Simulation summary

Na3LiCl4 [Pm-3m] | PBE+D4 | volume 21.4 Å³/atom
cesium potassium phosphide CsK2P [Fm-3m] | WC | volume 32.6 Å³/atom
rutile SnO2 [P42/mnm], -0.75% biaxial strain in the (001) plane | AM05 | volume 12.5 Å³/atom; vs experimental value: unstrained SnO2 (P42/mnm): volume 11.92 Å³/atom (diffraction)
niobium, P = 3 GPa | PBEsol | volume 17.3 Å³/atom; vs experimental value: Nb (Im-3m) at ambient pressure: volume 18.07 Å³/atom (diffraction)
galena (PbS) [Fm-3m], -1.5% biaxial strain in the (111) plane | r2SCAN | volume 26.3 Å³/atom; vs experimental value: unstrained PbS (Fm-3m): volume 25.86 Å³/atom (120 K, diffraction)
titanium nitride, +2.4% strain applied along the [001] axis | PBE | volume 9.7 Å³/atom; vs experimental value: unstrained TiN (Fm-3m): volume 9.51 Å³/atom (diffraction)
TiSi2C3 [I-4m2] | PBEsol | volume 11.2 Å³/atom
Ti2CGe MAX phase, +0.75% strain applied along the [0001] axis | PBEsol | volume 13.0 Å³/atom
ZrTa3C4 [Pm-3m] | PBEsol | volume 11.3 Å³/atom
Hf2CN [P4/mmm] | PBE | volume 12.2 Å³/atom
lithium gallate [I41/amd] | PET-OMat-S (machine-learned potential) | volume 9.0 Å³/atom; vs experimental value: LiGaO2 (Pna21): volume 10.75 Å³/atom (diffraction)
marcasite-type iron diselenide [Pnnm], P = 6 GPa | PET-OMat-S (machine-learned potential) | volume 15.9 Å³/atom; vs experimental value: FeSe2 (Pnnm) at ambient pressure: volume 16.58 Å³/atom (diffraction)